{"compound": "ZrHf2S3Te3", "space_group": "#156", "method": "rev-vdW-DF2", "mean atomic volume [Å³ per atom]": 25.8}
{"compound": "Ga2In2As3Sb", "space_group": "#8", "method": "SevenNet-0 (machine-learned potential)", "mean atomic volume [Å³ per atom]": 28.3}
{"compound": "C13H16Ru", "space_group": "#2", "system": "external pressure of 6 GPa", "method": "optB88-vdW", "mean atomic volume [Å³ per atom]": 6.8, "observed": "C13H16Ru (P-1) at ambient pressure: volume 8.54 Å³/atom (100 K, diffraction)"}
{"compound": "YSc2InN (yttrium scandium indium nitride)", "space_group": "#123", "system": "+1.5% biaxial strain parallel to (100)", "method": "MACE-MPA-0 (machine-learned potential)", "mean atomic volume [Å³ per atom]": 19.9}